First-principles data

Task: estimate the r2SCAN result for Cu2ZnSnSe3Te (Cm, monoclinic).
Answer: unit cell dimension a 8.234 Å, lattice constant b 8.172 Å, cell length c 7.113 Å, density 5.738 g/cm3, mean nearest-neighbour distance 2.462 Å and mean separation ⟨d⟩ between zinc and its 4 closest neighbors 2.523 Å

Q: What does r2SCAN give for a substitutional Re impurity at the Ni site (Re(Ni)) in hexagonal perovskite barium nickelate (sublattice concentration 1/6)?
A: The unit cell dimension a is 5.689 Å, the cell length c is 4.860 Å and the atomic volume change ΔΩ/Ω0 is 3.138 %.

Q: What does r2SCAN give for a substitutional Fe impurity at the Ni site (Fe(Ni)) in MnRh4NiGa2 (P4/mmm, tetragonal) (sublattice concentration 1/4)?
A: The unit cell dimension a is 4.231 Å, the cell length c is 5.982 Å, the doped-site bond distance d_avg, averaged over the 8 nearest neighbours is 2.576 Å and the atomic volume change ΔΩ/Ω0 is 0.325 %.

Task: estimate the HSE06 result for a substitutional F impurity at the O site (F(O)) (site 3 of 6) in Sc2ZnVO6 (P1, triclinic) (sublattice concentration 1/18).
Answer: unit cell dimension a 5.173 Å, lattice constant b 5.212 Å, cell length c 5.579 Å, doped-site bond distance d_avg, averaged over the 4 nearest neighbours 2.232 Å and atomic volume change ΔΩ/Ω0 1.035 %

Task: estimate the r2SCAN result for a substitutional P impurity at the Se site (P(Se)) in In2TeSe (R-3m, rhombohedral) (25% P substitution).
Answer: unit cell dimension a 4.236 Å, cell length c 20.80 Å, doped-site bond distance d_avg, averaged over the 6 nearest neighbours 2.834 Å and atomic volume change ΔΩ/Ω0 -2.774 %

Task: estimate the r2SCAN result for Y2CoNiB2N2 (P-4m2, tetragonal).
Answer: unit cell dimension a 3.469 Å and cell length c 7.473 Å

Task: estimate the HSE06 result for Te substituting for Se (next to 2 Ba, 1 Ca and 3 Sr) in BaSr2CaSe4 (P2/m) (1 in 16).
Answer: unit cell dimension a 7.736 Å, lattice constant b 4.473 Å, cell length c 7.743 Å, doped-site bond distance d_avg, averaged over the 6 nearest neighbours 3.254 Å and atomic volume change ΔΩ/Ω0 1.354 %

Task: estimate the HSE06 result for strontium hafnate (Cmcm, orthorhombic).
Answer: unit cell dimension a 8.133 Å, lattice constant b 8.217 Å and cell length c 8.188 Å

Task: estimate the r2SCAN result for a substitutional Hf impurity at the Ti site (Hf(Ti)) in NiAs-type titanium monoselenide (sublattice concentration 1/18).
Answer: unit cell dimension a 3.431 Å, cell length c 6.782 Å, doped-site bond distance d_avg, averaged over the 6 nearest neighbours 2.653 Å and atomic volume change ΔΩ/Ω0 0.791 %

Q: What does r2SCAN give for a substitutional Lu impurity at the Sc site (Lu(Sc)) in cubic Laves phase ScIr2 (sublattice concentration 1/8)?
A: The unit cell dimension a is 7.387 Å, the doped-site bond distance d_avg, averaged over the 16 nearest neighbours is 3.116 Å and the atomic volume change ΔΩ/Ω0 is 0.563 %.

Q: What does r²SCAN+rVV10 give for a substitutional Ru impurity at the Pt site (Ru(Pt)) in PtTe (R-3m, rhombohedral) (sublattice concentration 1/14)?
A: The unit cell dimension a is 3.962 Å, the cell length c is 20.20 Å, the doped-site bond distance d_avg, averaged over the 6 nearest neighbours is 2.643 Å and the atomic volume change ΔΩ/Ω0 is -0.271 %.

Q: What does r2SCAN give for a substitutional S impurity at the Cl site (S(Cl)) (site 1 of 2) in Li6NCl3 (P-3m1, trigonal) (sublattice concentration 1/12)?
A: The unit cell dimension a is 3.627 Å, the cell length c is 12.26 Å, the doped-site bond distance d_avg, averaged over the 6 nearest neighbours is 2.350 Å and the atomic volume change ΔΩ/Ω0 is -0.537 %.

Q: What does r2SCAN give for a substitutional Lu impurity at the Y site (Lu(Y)) in LaY2Pd9 (P4/mmm, tetragonal) (sublattice concentration 1/4)?
A: The unit cell dimension a is 4.127 Å, the cell length c is 12.34 Å, the doped-site bond distance d_avg, averaged over the 12 nearest neighbours is 2.883 Å and the atomic volume change ΔΩ/Ω0 is -0.531 %.

Task: estimate the r2SCAN result for Ti2AlSn (P4/mmm, tetragonal).
Answer: unit cell dimension a 4.091 Å and cell length c 4.168 Å

Task: estimate the PBEsol result for ZrTi4Co (P4/mmm, tetragonal).
Answer: unit cell dimension a 2.952 Å, cell length c 11.12 Å, density 5.857 g/cm3, mean nearest-neighbour distance 2.698 Å and min. internuclear distance 2.556 Å

Task: estimate the HSE06 result for tilasite (CaMgAsO4F).
Answer: unit cell dimension a 6.723 Å, lattice constant b 8.949 Å, cell length c 7.119 Å and cell angle beta (conventional cell) 113.5 degrees
In the lab, CaMgAsO4F (C2/c) shows a = 6.691, b = 8.958, c = 7.577 Å (powder X-ray diffraction, on the paper's own axes).

Q: What does HSE06 give for BaZnCO3F2 (P63/m, hexagonal)?
A: The unit cell dimension a is 4.862 Å and the cell length c is 10.00 Å.
Experiment gives it a = 4.852, c = 9.854 Å (diffraction).

Task: estimate the PBEsol result for a substitutional Mg impurity at the Sc site (Mg(Sc)) in SrScSb (P4/nmm, tetragonal) (sublattice concentration 1/8).
Answer: unit cell dimension a 4.535 Å, cell length c 8.495 Å, doped-site bond distance d_avg, averaged over the 8 nearest neighbours 3.106 Å and atomic volume change ΔΩ/Ω0 -0.019 %

Task: estimate the HSE06 result for a substitutional Al impurity at the Ga site (Al(Ga)) in lithium tetraiodogallate (I-4, tetragonal) (sublattice concentration 1/5).
Answer: unit cell dimension a 6.796 Å, cell length c 11.32 Å, doped-site bond distance d_avg, averaged over the 4 nearest neighbours 2.551 Å and atomic volume change ΔΩ/Ω0 1.465 %

Q: What does r2SCAN give for a substitutional Cl impurity at the O site (Cl(O)) (site 2 of 3) in magnesium oxide (Ibam, orthorhombic) (sublattice concentration 1/24)?
A: The unit cell dimension a is 6.220 Å, the lattice constant b is 21.49 Å, the cell length c is 4.223 Å, the doped-site bond distance d_avg, averaged over the 5 nearest neighbours is 2.357 Å and the atomic volume change ΔΩ/Ω0 is 4.113 %.

Task: estimate the HSE06 result for Fr5RbH2Cl4 (P3m1, trigonal) (two widely spaced dopants).
Answer: unit cell dimension a 9.784 Å, cell length c 12.06 Å and minimum Rb–Rb separation 6.825 Å

Q: What does rVV10 give for a substitutional Hf impurity at the Sb site (Hf(Sb)) in Bi2Sb2STe5 (P-1, triclinic) (sublattice concentration 1/6)?
A: The unit cell dimension a is 4.400 Å, the lattice constant b is 7.538 Å, the cell length c is 10.51 Å, the doped-site bond distance d_avg, averaged over the 6 nearest neighbours is 2.858 Å and the atomic volume change ΔΩ/Ω0 is 0.583 %.

Task: estimate the r2SCAN result for a substitutional Sc impurity at the La site (Sc(La)) in La3TiBi5 (P63/mcm, hexagonal) (sublattice concentration 1/12).
Answer: unit cell dimension a 9.761 Å, cell length c 6.502 Å, doped-site bond distance d_avg, averaged over the 13 nearest neighbours 3.549 Å and atomic volume change ΔΩ/Ω0 -1.144 %

Q: What does r2SCAN give for a substitutional Zr impurity at the Ca site (Zr(Ca)) (12-fold site) in Ca3Pd9B2Sn (P-3m1, trigonal) (sublattice concentration 1/6)?
A: The unit cell dimension a is 5.833 Å, the cell length c is 9.039 Å, the doped-site bond distance d_avg, averaged over the 12 nearest neighbours is 2.880 Å and the atomic volume change ΔΩ/Ω0 is -0.381 %.

Task: estimate the HSE06 result for a substitutional Co impurity at the Cr site (Co(Cr)) (4-fold site) in Ca2Cr2O5 (Cm, monoclinic) (sublattice concentration 1/8) (remark: not the ground state).
Answer: unit cell dimension a 7.724 Å, lattice constant b 14.77 Å, cell length c 5.363 Å, doped-site bond distance d_avg, averaged over the 4 nearest neighbours 1.982 Å and atomic volume change ΔΩ/Ω0 -0.102 %

Task: estimate the r2SCAN result for a substitutional Ca impurity at the Nb site (Ca(Nb)) in Nb2AlC MAX phase (6.25% Ca substitution).
Answer: unit cell dimension a 3.125 Å, cell length c 14.05 Å, doped-site bond distance d_avg, averaged over the 3 nearest neighbours 2.389 Å and atomic volume change ΔΩ/Ω0 2.176 %

Task: estimate the r2SCAN result for a substitutional Hg impurity at the Ga site (Hg(Ga)) (10-fold site) in ScPdGa4 (P21/m, monoclinic) (sublattice concentration 1/16).
Answer: unit cell dimension a 4.142 Å, lattice constant b 6.654 Å, cell length c 7.793 Å, doped-site bond distance d_avg, averaged over the 10 nearest neighbours 2.943 Å and atomic volume change ΔΩ/Ω0 1.400 %

Q: What does r2SCAN give for AlTiTaO6 (P42nm, tetragonal)?
A: The unit cell dimension a is 4.578 Å and the cell length c is 8.880 Å.

Task: estimate the r2SCAN result for a substitutional Mg impurity at the Mn site (Mg(Mn)) in MnBiO4 (Cmmm, orthorhombic) (sublattice concentration 1/4).
Answer: unit cell dimension a 6.639 Å, lattice constant b 6.579 Å, cell length c 3.253 Å, doped-site bond distance d_avg, averaged over the 6 nearest neighbours 2.083 Å and atomic volume change ΔΩ/Ω0 -1.012 %

Task: estimate the r2SCAN result for a substitutional Mn impurity at the Ti site (Mn(Ti)) (next to 2 Ge, 2 Mo, 3 Si and 4 Ti) in Ti5Mo5Ge3Si3 (Cm, monoclinic) (sublattice concentration 1/10).
Answer: unit cell dimension a 9.094 Å, lattice constant b 9.102 Å, cell length c 7.348 Å, doped-site bond distance d_avg, averaged over the 11 nearest neighbours 2.808 Å and atomic volume change ΔΩ/Ω0 -0.337 %

Task: estimate the r2SCAN result for Cs2ZnSnTe4 (I-42m, tetragonal).
Answer: unit cell dimension a 9.226 Å and cell length c 7.364 Å

Task: estimate the r2SCAN result for a substitutional Si impurity at the Ge site (Si(Ge)) in Na2BeGeSe4 (I-4, tetragonal) (sublattice concentration 1/4).
Answer: unit cell dimension a 6.546 Å, cell length c 8.961 Å, doped-site bond distance d_avg, averaged over the 4 nearest neighbours 2.284 Å and atomic volume change ΔΩ/Ω0 -0.742 %